Crystal, Symmetry, System, Theory, Remark, Result, measured
Pb1 Sn1 Zn2, Pm, ε_biax = +2% in the (001) plane, optB86b-vdW, -, N(E) within ~0.2 eV of E_F 0.404 states/eV per atom; average v_F 10.86 10⁵ m/s; strain energy E_s 4.034 meV/atom; average in-plane stress (tensile positive) 1.301 GPa, -
I2 K1 Na1, R-3m, -, PBEsol, -, formation energy -1.5 eV/atom, -
Lu1 O6 Sc2 Y1, Pm, -, PBE, -, m_e* 0.94 m_0, -
Te2 W1, -, "freestanding sheet, in-plane ε_xx = ε_yy = -1%", PBEsol, -, "strain energy E_s 2.793 meV/atom; average in-plane stress σ_2D (+ tensile, − compressive) -1.188 N/m", -
B2 Co1 Fe1 Ni2, Fmm2, -, MS2, doubtful: it includes the strain energy of another functional's geometry, formation energy -0.2 eV/atom, -
Au7 Cu1, C2/m, ε_biax = +1% in the (100) plane, MACE-MPA-0 (machine-learned potential), -, strain energy E_s 1.368 meV/atom; average in-plane stress (tensile positive) 1.219 GPa, -
Ir1 Mo2 Si4 Zr1, Pm, -, PBEsol, -, mean radius of the first coordination shell around the molybdenum site 2.831 Å, -
InGaAs2, P-4m2, on the lattice of InGaP2, PBE0, -, computed E_g 1.8 eV, "Ga0.5In0.5As (alloy, F-43m): band gap 0.72 eV (polycrystal, 300 K, direct, n = 5e16 to 2.5e18 cm-3, photoconductivity)"
Ge3 O8 Ti1, Immm, constrained to the SiGe3O8 lattice, MS2, -, hole eff. mass (directional harmonic avg.) 1.379 m_0, -
Ge1 Pb7, P-43m, -, PW91, without LO-TO splitting, highest Γ-point phonon frequency 154 cm⁻¹, -
Hf1 Se4 V1, P2/m, constrained to the HfTaSe4 lattice, LDA, -, N(E) within ~0.2 eV of E_F 0.563 states/eV per atom; spin polarisation in the vicinity of the Fermi level 62.70 %; largest atomic spin magnetic moment 1.003 Bohr magnetons, -
Ag1 Br4 Cu1 Rb1, I-4m2, -, r2SCAN, -, cell parameter a 7.237 Å; lattice constant c 9.334 Å; ρ_calc 3.916 g/cm^3; mean nearest-neighbour (NN) spacing 2.624 Å, -
Ag1 Ni1 Pt2 Si4, Pm, -, PBE, -, formation energy -0.4 eV/atom, -
delafossite ScCuO2, R-3m, -, PBE0, -, computed E_g 4.4 eV, "optical gap 3.88 eV (3-layer polytype, powder, UV-vis absorption spectra)"
Al1 Bi2 In3 P2, R3m, -, PBEsol, -, wavenumber of the lowest-lying optical phonon at the Brillouin zone centre (negative if imaginary) 17.29 cm⁻¹, -
GaAl2B3N6, Cm, +1.5% uniaxial strain along [010], vdW-DF-C09, doubtful, hole eff. mass (directional harmonic avg.) 0.794 m_0, -